DFT results

Compound & Symmetry & System & Theory & Theoretical band gap E$_{g}$ [eV] & expt. \\
\hline
Ge$_{3}$Si$_{5}$ & Amm2 & - & PW91 & 0.39 & - \\
Hf5Nb2N7 & C2/m & on the lattice of Ti5Nb2N7 & DFT (PBE) & 0.00 & - \\
MgZr$_{4}$O$_{8}$ & R-3m & - & DFT (PBE) & 0.00 & - \\
In$_{2}$Ga$_{2}$P$_{3}$As & R3m & - & HSE06 hybrid DFT & 1.06 & - \\
WTiO$_{4}$ & I-4m2 & +2% isotropic strain within the (001) plane & PW91 & 0.00 & - \\
BaPbTi$_{2}$O$_{6}$ & Pmm2 & +3% isotropic strain within the (100) plane & HSE06 hybrid DFT & 3.66 & - \\
BaFeO3 & P63/mmc & +6.75% shear strain between [1-100] and [11-20] & DFT-LDA & 0.00 & - \\
Hg$_{8}$S$_{4}$Te$_{3}$Se & P3m1 & - & r2SCAN meta-GGA & 0.00 & - \\
Al$_{2}$PAs & P3m1 & strained +3.6% in shear between [1-100] and [0001] & mBJ & 2.34 & - \\
Ag$_{6}$GaSb & Pmm2 & under uniaxial strain of -0.75% in the [100] direction & DFT (PBEsol) & 0.00 & - \\
Sr$_{2}$Bi$_{2}$Se$_{5}$ & P-3m1 & - & HSE06 hybrid DFT & 1.20 & - \\
GeC$_{3}$ & P-4m2 & - & DFT (PBE) & 1.39 & - \\
HfTiPt$_{2}$S$_{8}$ & C2/m & - & HSE06 hybrid DFT & 1.14 & - \\
ZnTe & - & +1.6% biaxial strain parallel to (001), zero out-of-plane strain & PBE+D3(BJ) & 1.12 & unstrained ZnTe (cubic, F-43m): band gap 2.25 eV (300 K) \\
Ti$_{2}$CN & Cm & - & SCAN & 0.00 & - \\
ScPb2NbO6 & P4/mmm & - & DFT (PBEsol) & 1.39 & ScPb2NbO6 (alloy, Pm-3m): band gap 3.2 eV (optical absorption edge) \\